DFT results

According to LDA, a (0001)-oriented slab of CoRu4 (approximately 11 Å thick, {111} in cubic notation, with iridium replacing the outermost ruthenium) has an electronic density of states near the Fermi level (within about 0.2 eV) of 1.302 states/eV per atom, a spin polarisation in the vicinity of the Fermi level of 1.53 % and a highest spin magnetic moment among all atomic sites of 0.424 Bohr magnetons. At the mBEEF level, monoclinic Zn2Cd2MgO5 (space group Cm, monoclinic) shows a calculated max. energy gap near EF of 1.069 eV and a calculated E_LUMO − E_HOMO of 1.069 eV. According to v2-sregTM, the (010) orthorhombic AlInBSb3 surface (space group Imm2, orthorhombic) (6.2 Å thick film) has a calculated bandgap of 0.00 eV. According to PBEsol, the (110) surface of RuRh2Pd (space group P4/mmm) (7.6 Å film) has a work function of 5.14 eV. At the r2SCAN level, a substitutional chlorine impurity at the sulfur site in monoclinic CuBSSe (space group Cc, monoclinic) (1 in every 10 substituted) shows a total magnetic moment per cell of 1 Bohr magnetons and a highest spin magnetic moment among all atomic sites of 0.227 Bohr magnetons. According to PBEsol, chalcopyrite BeGeAs2 has a bulk modulus B0 of 76 GPa. According to r2SCAN, the (100) surface of PtNi2 (space group C2/m) (3.9 Å film) has a calculated bandgap of 0.00 eV. At the r2SCAN-L level, a substitutional bromine impurity at the chlorine site in monoclinic Sb4O5Cl2 (space group P21/c, monoclinic) (1 in every 8 substituted) (remark: doubtful: it includes the strain energy of another functional's geometry) shows a substitutional energy of 0.31 eV. At the r2SCAN level, a substitutional rhenium impurity at the niobium site in B-niobium pentoxide (space group C2/c, monoclinic) (1 in every 8 substituted) (remark: doubtful: two programs disagree under PBEsol) shows a highest spin magnetic moment among all atomic sites of 1.420 Bohr magnetons. According to rMS-RPBEl, rhombohedral HfCoF6 (space group R-3, rhombohedral) has a highest spin magnetic moment among all atomic sites of 2.780 Bohr magnetons. According to PET-OMat-S (machine-learned potential), rock-salt KBr (space group Fm-3m) has a V/N of 37.8 Å3/atom. Experimentally, KBr (Fm-3m) has a volume of 35.69 Å³/atom (diffraction). According to r2SCAN, the (110) monoclinic GaCuOS surface (space group P21/c, monoclinic) (8.9 Å thick film) has an ionisation energy of 5.54 eV. According to LDA, a 2D slab of triclinic InClBr2 (space group P1, triclinic) (2-layer) has a calculated direct gap Eg,dir of 2.949 eV. According to OFR2, RuPt2 (space group I4/mmm) has an electronic density of states near the Fermi level (within about 0.2 eV) of 1.418 states/eV per atom and a Fermi velocity averaged over the Fermi surface of 3.940 10⁵ m/s. At the TM level, the (0001) hexagonal Fe3Mn surface (space group P63/mmc, hexagonal) (9.7 Å thick film) shows a work function of 4.61 eV. At the r2SCAN+SOC level, the (11-20) surface of YScAl2N4 (space group R3m) (7.8 Å film) shows an ionisation energy of 3.64 eV.